Simulation summary

Task: estimate the r2SCAN result for Ba2Zn4AlGaSn2 (Amm2) (remark: without LO-TO splitting).
Answer: maximum zone-center phonon frequency (no LO-TO splitting) 256 cm^-1

Task: estimate the PET-OMAD-S (machine-learned potential) result for CuAgZnGeS4 (I-4, #82) (at the lattice parameters of CuAgZnSnS4) (remark: without LO-TO splitting).
Answer: maximum zone-center phonon frequency (no LO-TO splitting) 324 cm^-1

Task: estimate the LDA result for CsHO (Cmc21, #36) (remark: without LO-TO splitting).
Answer: maximum zone-center phonon frequency (no LO-TO splitting) 2887 cm^-1

Task: estimate the optB86b-vdW result for ScInN2 (R-3m) (remark: without LO-TO splitting).
Answer: maximum zone-center phonon frequency (no LO-TO splitting) 576 cm^-1

Q: What does r2SCAN give for ordered Cs1.5Na0.5Mo0.5W0.5O4 (P3m1, #156) (under biaxial strain of -0.5% in the (0001) plane) (remark: without LO-TO splitting)?
A: The maximum zone-center phonon frequency (no LO-TO splitting) is 940 cm^-1.

Q: What does PBEsol give for ordered Mg0.25Cd0.75Se0.25Te0.75 (Pm, #6) (at the lattice parameters of MgCd3STe3) (remark: without LO-TO splitting)?
A: The maximum zone-center phonon frequency (no LO-TO splitting) is 284 cm^-1.

Task: estimate the PBEsol+U result for TiNH (F-43m) (remark: without LO-TO splitting).
Answer: maximum zone-center phonon frequency (no LO-TO splitting) 1104 cm^-1

Task: estimate the r2SCAN result for Cu2GaAlSe4 (I-4) (+3.6% shear strain between [110] and [001]) (remark: without LO-TO splitting).
Answer: maximum zone-center phonon frequency (no LO-TO splitting) 354 cm^-1

Q: What does HSE06 give for RhPdCuAl (F-43m, #216) (external pressure of 3 GPa) (remark: without LO-TO splitting)?
A: The maximum zone-center phonon frequency (no LO-TO splitting) is 288 cm^-1.

Task: estimate the r2SCAN result for Cd2GeO4 (C2/m) (on the lattice of Cd2SnO4) (remark: without LO-TO splitting).
Answer: maximum zone-center phonon frequency (no LO-TO splitting) 632 cm^-1

Q: What does LDA give for Ba2AuAs (Fm-3m, #225) (remark: without LO-TO splitting)?
A: The maximum zone-center phonon frequency (no LO-TO splitting) is 112 cm^-1.

Experiment gives unstrained FeSi (cubic B20, P213) a highest zone-centre phonon of 454 cm⁻¹ (single crystal, 4 K, far-infrared reflectivity).
Task: estimate the HSE12s result for FeSi (Pm-3m) (+2% biaxial strain in the (110) plane, other dimensions held) (remark: without LO-TO splitting).
Answer: maximum zone-center phonon frequency (no LO-TO splitting) 321 cm^-1

Q: What does PBEsol give for Zn7S4Se3 (R3m, #160) (remark: without LO-TO splitting)?
A: The maximum zone-center phonon frequency (no LO-TO splitting) is 333 cm^-1.

Task: estimate the r2SCAN result for CdSbO2Cl (P21/m) (remark: without LO-TO splitting).
Answer: maximum zone-center phonon frequency (no LO-TO splitting) 615 cm^-1

Q: What does r2SCAN give for MgSc2GeO6 (P-3m1, #164) (remark: without LO-TO splitting)?
A: The maximum zone-center phonon frequency (no LO-TO splitting) is 808 cm^-1.

Task: estimate the PBEsol result for Ba2YAg5S6 (C2/m) (remark: without LO-TO splitting).
Answer: maximum zone-center phonon frequency (no LO-TO splitting) 329 cm^-1